Simulation summary

With DFT-r2SCAN, we obtain for Mg3La3Pt2Pd in P-62m an average volume per atom of 23.6 Å³ per atom.

With PET-OMAD-S (machine-learned potential), we obtain for ZnAl2SnN4 in Pm (remark: without LO-TO splitting) a highest-frequency Γ mode without LO–TO splitting of 721 cm⁻¹.

With GLLB-SC, we obtain for CsCaBi in P4/nmm (at 3 GPa) (remark: doubtful) a reciprocal of the direction-averaged inverse hole effective mass of 1.149 m_0.

With DFT-r2SCAN, we obtain for Pb4HgSeTe4 in I4/mmm (remark: doubtful: the gap is so narrow that the bands may be inverted) an average electron effective mass of 0.19 m_0.

Calculations on Pt2AgNiSi4 in Pm with DFT-PBEsol yield a N(E) within ~0.2 eV of E_F of 0.322 states/eV per atom.

Calculations on K2MgCoH6 in P-3m1 (at 7.5 GPa) with DFT-HSE06 yield a N(E) within ~0.2 eV of E_F of 0.230 states/eV per atom.

With DFT (LDA), we obtain for BaSr3Au4Pb4 in C2/m (remark: doubtful: it relaxed to a cell whose proportions differ from the given one's by over 8%) an enthalpy of formation of -0.62 eV atom⁻¹.

Calculations on Zn2HgSe3 in P1 with PET-OMat-S (machine-learned potential) (remark: without LO-TO splitting) yield a highest-frequency Γ mode without LO–TO splitting of 238 cm⁻¹.

With DFT-r2SCAN, we obtain for CaAgO2 in P4/mmm a volumetric mass density of 5.733 g cm⁻³, an average nearest-neighbor distance of 2.332 angstrom, a cell length a of 3.343 angstrom, a c-axis length of 4.663 angstrom and a mean distance between the oxygen site and the 6 closest atoms of 2.353 angstrom.

Calculations on Li2TeI6 in R-3 with HSE06+D3 yield a computed band-gap energy of 2.71 eV.

Calculations on TlPbIBr2 in Cmc21 with PET-OMat-S (machine-learned potential) (remark: without LO-TO splitting) yield a highest-frequency Γ mode without LO–TO splitting of 125 cm⁻¹.

Calculations on Na2InGaS4 in Amm2 with DFT-HSE06 yield an average volume per atom of 24.9 Å³ per atom.

With DFT-PBEsol, we obtain for MgCd2ZnTe4 in R3m (R3m order with 20% unlike pairs) an average volume per atom of 32.4 Å³ per atom.

With LDA (VWN), we obtain for V3W2C2N3 in R3m a N(E) within ~0.2 eV of E_F of 0.620 states/eV per atom.

Calculations on C4H2N2O4 in P21/c (at 4.5 GPa) with sX-LDA yield a computed lowest direct band-gap energy E_dir of 3.624 eV.

Calculations on Co3CuInSb in P3m1 with DFT-PBEsol yield a volumetric mass density of 9.915 g cm⁻³, an average nearest-neighbor distance of 2.533 angstrom, a cell length a of 4.209 angstrom, a c-axis length of 5.205 angstrom and a mean distance between the antimony site and the 14 closest atoms of 2.780 angstrom.

Calculations on La4N2O3 in C2/m (+0.8% biaxial strain in the (001) plane) with SevenNet-l3i5 (machine-learned potential) yield an average volume per atom of 19.4 Å³ per atom.

With BEEF-vdW, we obtain for Nb8Cr in I4/mmm a N(E) within ~0.2 eV of E_F of 1.378 states/eV per atom.

With PET-OMat-S (machine-learned potential), we obtain for VRh in P4/mmm (+2% uniaxial strain along [100]) an average volume per atom of 13.8 Å³ per atom. Measurements on unstrained VRh (P4/mmm) find a volume of 13.58 Å³/atom (diffraction).

With DD-RSH-CAM, we obtain for C2H12F6N2Si in C2/c (at 3 GPa) a computed lowest direct band-gap energy E_dir of 13.60 eV.

Calculations on C32H22Br2O2 in P-1 (at 2 GPa) with TASK (remark: doubtful) yield an average electron effective mass of 4.90 m_0.

Calculations on MnNi5In4 in P4/mmm with DFT-r2SCAN yield a N(E) within ~0.2 eV of E_F of 0.526 states/eV per atom, a spin polarisation of the electronic states near the Fermi level of -14.93 % and a largest single-site spin moment (m_max) of 3.654 μB.

With DFT (LDA), we obtain for CoAu2SnIn in P3m1 (spins ferromagnetic) a magnetic moment of 0.14 Bohr magnetons per atom.

With DFT-HSE06, we obtain for RbZnInCl6 in P312 (on the lattice of CsZnInCl6) a computed band-gap energy of 5.13 eV.

Calculations on Ti6TlInN2 in P4/mmm with WC (remark: doubtful: the average over energy may be far from the value at the Fermi level itself, and can even change the other way) yield a N(E) within ~0.2 eV of E_F of 1.034 states/eV per atom.

With DFT-PBEsol, we obtain for Pu4LuCo3 in I4/mcm (remark: doubtful) a N(E) within ~0.4 eV of E_F of 2.681 states/eV per atom, a spin polarisation of the electronic states near the Fermi level of 69.54 % and a largest single-site spin moment (m_max) of 4.480 μB.

With r2SCAN+SOC, we obtain for LiLuRhSb in F-43m an average electron effective mass of 0.33 m_0.

Calculations on Pd4Co3Sn2 in C2/m with DFT-PBEsol yield an enthalpy of formation of -0.15 eV atom⁻¹.

With DFT-r2SCAN, we obtain for AgGaSe2 in R-3m a volumetric mass density of 5.826 g cm⁻³, an average nearest-neighbor distance of 2.498 angstrom, a cell length a of 3.786 angstrom, a c-axis length of 23.11 angstrom and a mean distance between the selenium site and the 4 closest atoms of 2.557 angstrom. As measured, AgGaSe2 (chalcopyrite, I-42d) has a density of 5.7 g/cm³ (298 K).

With DFT-r2SCAN, we obtain for ScSnBr5 in Immm an enthalpy of formation of -1.48 eV atom⁻¹.

Calculations on K4ThO4 in C2/m with HSE03 yield a computed band-gap energy of 2.30 eV.

Calculations on B6As5Sb in Pm with mBJ (remark: doubtful) yield an average electron effective mass of 0.31 m_0.